We ran DFT (PBEsol) on tetragonal CdZn3O4 [P-4m2, no. 115] (-0.75% equibiaxial strain in (001)) and found that its volume per atom is 13 Å³ per atom.

We ran DFT (PBEsol) on orthorhombic Ag2FeGeSe4 [Pmn2_1, no. 31] (remark: not the ground state) and found that its volume per atom is 24 Å³ per atom.

When triclinic Y2SnTe4 [P-1, no. 2] (ordered C2/m structure) is calculated with DFT (PBEsol), the volume per atom is 34 Å³ per atom.

When tetragonal BaIn6Al2 [P4/mmm, no. 123] is calculated with hybrid DFT (HSE06), the volume per atom is 27 Å³ per atom.

We ran PET-OMat-S (machine-learned potential) on tetragonal Mo5Ge3 [I4/mcm, no. 140] and found that its volume per atom is 15 Å³ per atom.

We ran MEAM (force field) on fcc palladium (-1.5% equibiaxial strain in (111)) and found that its volume per atom is 14 Å³ per atom. As measured, unstrained Pd (Fm-3m) has a volume of 14.71 Å³/atom (diffraction).

We ran r2SCAN+D3(BJ) on triclinic C2H8ClNOSn [P-1, no. 2] and found that its volume per atom is 11 Å³ per atom.

When rhombohedral Lu4Co2NiZn [R-3m, no. 166] is calculated with DFT (r2SCAN), the volume per atom is 18 Å³ per atom.

When tetragonal Ga2Te5 (digallium pentatelluride) [I4/m, no. 87] (+2% strain applied along the [100] axis) is calculated with hybrid DFT (HSE06), the volume per atom is 33 Å³ per atom.

We ran AM05 on rock-salt YS [Fm-3m] and found that its volume per atom is 20 Å³ per atom. Experiment gives YS (Fm-3m) a volume of 20.65 Å³/atom (diffraction).

When rhombohedral MgCd6S7 [R3m, no. 160] (+0.75% equibiaxial strain in (0001)) is calculated with DFT (PBEsol), the volume per atom is 25 Å³ per atom.

When fluorite titanium dioxide [Fm-3m, no. 225] is calculated with PET-OMat-S (machine-learned potential), the volume per atom is 9 Å³ per atom. As measured, TiO2 (P42/mnm) has a volume of 10.39 Å³/atom (diffraction).

We ran Stillinger-Weber (force field) on monoclinic Cd2HgS2Te [Cm, no. 8] (2 GPa) and found that its volume per atom is 27 Å³ per atom.

We ran PET-OMat-S (machine-learned potential) on triclinic Ga2Al2Te5Se [P1, no. 1] and found that its volume per atom is 32 Å³ per atom.

We ran DFT (LDA) on tetragonal MgB2GeN4 [I-42m, no. 121] and found that its volume per atom is 8 Å³ per atom.

We ran DFT (r2SCAN) on orthorhombic Ti3Pt3Ge2Si [Imm2, no. 44] (+0.8% equibiaxial strain in (001)) and found that its volume per atom is 17 Å³ per atom.

When hexagonal CeNiSi [P6_3/mmc, no. 194] is calculated with DFT (PBEsol), the volume per atom is 18 Å³ per atom.

When tetragonal Nb3C2 [P4/mbm, no. 127] is calculated with r2SCAN+SOC, the volume per atom is 12 Å³ per atom.

When triclinic C22H14 (pentacene) [P-1, no. 2] (2 GPa) is calculated with SevenNet-0+D3(BJ) (machine-learned potential), the volume per atom is 8 Å³ per atom. Measurements on C22H14 (P-1) at ambient pressure find a volume of 9.68 Å³/atom (293 K, diffraction).

We ran MACE-MPA-0 (machine-learned potential) on Ir2PtNi [I-4m2] and found that its volume per atom is 14 Å³ per atom.

We ran rVV10 on trigonal Fe2Ga2O5 [P-3m1, no. 164] (ferromagnetically ordered) and found that its volume per atom is 11 Å³ per atom.

When trigonal TiRe2S4Se2 [P3m1, no. 156] (1 GPa) is calculated with rev-vdW-DF2, the volume per atom is 19 Å³ per atom.

We ran PBE0 on tetragonal LaNi2S4 [I4_1/a, no. 88] (ferromagnetically ordered) and found that its volume per atom is 19 Å³ per atom.

When monoclinic SrCd2Sn2 [P2_1/m, no. 11] is calculated with DFT (LDA), the volume per atom is 26 Å³ per atom.

We ran rVV10 on NbMo2Se2Te4 [P3m1] and found that its volume per atom is 26 Å³ per atom.

We ran PET-MAD-S 1.6 (machine-learned potential) on rhombohedral In5SbAlP7 [R3m, no. 160] and found that its volume per atom is 26 Å³ per atom.

We ran BLYP on rhombohedral Ca8InN4 [R-3m, no. 166] and found that its volume per atom is 27 Å³ per atom.

We ran PET-OMAD-S+D3(BJ) (machine-learned potential) on rhombohedral InGa6P3As4 [R3m, no. 160] (+3% equibiaxial strain in (0001)) and found that its volume per atom is 23 Å³ per atom.

When cubic antiperovskite Ba3SnO (6 GPa) is calculated with MACE-MPA-0 (machine-learned potential), the volume per atom is 30 Å³ per atom. When Ba3SnO (Pm-3m) at ambient pressure is measured, the volume is 32.34 Å³/atom (diffraction).

We ran DFT (r2SCAN) on Ti3IrPd2Ge2Si [Amm2] and found that its volume per atom is 15 Å³ per atom.

When monoclinic Cs2CaCd2S4 [C2/m, no. 12] is calculated with DFT (r2SCAN), the volume per atom is 29 Å³ per atom.

We ran DFT (LDA) on Rh2CoBi [I4/mmm] (spins parallel) and found that its volume per atom is 15 Å³ per atom.